DFT results

1. monoclinic NaCaZrTaO6 (space group P2_1): HSE06 calculated least direct gap 5.31 eV
2. trigonal LiInP2Se6 (space group P-31c): r2SCAN+rVV10 volume 24.0 Å³ per atom
3. trigonal Sc2Zr3N4 (scandium zirconium nitride) (space group P-3m1): r2SCAN formation energy -1.85 eV per atom
4. monoclinic Ru-Os-Pd-Pt compound Ru5Os3PdPt (space group Pm): HSE06+D3 formation energy 0.00 eV per atom
5. monoclinic Zr3Ta8C7 (zirconium tantalum carbide) (space group C2/m), (113) surface plane: r2SCAN surface energy 2.20 J/m²
6. SnSi9 (space group P2/c): r2SCAN+rVV10 net magnetic moment 0.00 μB per atom
7. TlBiO3 (space group Pna21): HSE06 calculated band gap 2.55 eV
8. FeB-type LaSi (space group Pnma): r2SCAN volume 25.9 Å³ per atom [experiment: volume 25.16 Å³/atom (diffraction)]